The (11-20) facet of Al4AsSb3 (space group R3m) (6.4 Å thick layer) was studied in r2SCAN, where its calculated min. direct gap equals 0.404 eV.
Experimentally, AlGa2N3 (alloy, P63mc) has a band gap of 4.09 eV (film, photoluminescence peak). The (100) facet of AlGa2N3 (space group Imm2) (9.5 Å thick layer) was studied in PBE, where its calculated min. direct gap equals 2.139 eV.
Within PBE+D3(BJ), VAsO5 (space group P-1) is found to have a calculated min. direct gap of 1.438 eV.
In experiments on ZrNCl (R-3m), the smallest direct gap is 3.4 eV (at an unstated temperature, by optical absorption). ZrNCl (space group R-3m) was studied in revPBE, where its calculated min. direct gap equals 2.162 eV.
A (110) film of BP (about 10 Å thick, with As for the outermost P) was studied in LAK, where its calculated min. direct gap equals 2.200 eV.
The (11-20) surface of RbYS2 (space group R-3m) (6.1 Å film) was studied in PBEsol, where its calculated min. direct gap equals 1.714 eV.
The (010) facet of sinoite (disilicon dinitride oxide) (8.3 Å thick layer) was studied in HSE06@PBE, where its calculated min. direct gap equals 4.590 eV.
When bulk GeS (Pnma) is measured, the smallest direct gap is 1.7 eV (single crystal, 20 K, photoreflectance). Within HSE06@PBE, a sheet of orthorhombic GeS (space group Pnma) (4 layers) is found to have a calculated min. direct gap of 1.960 eV.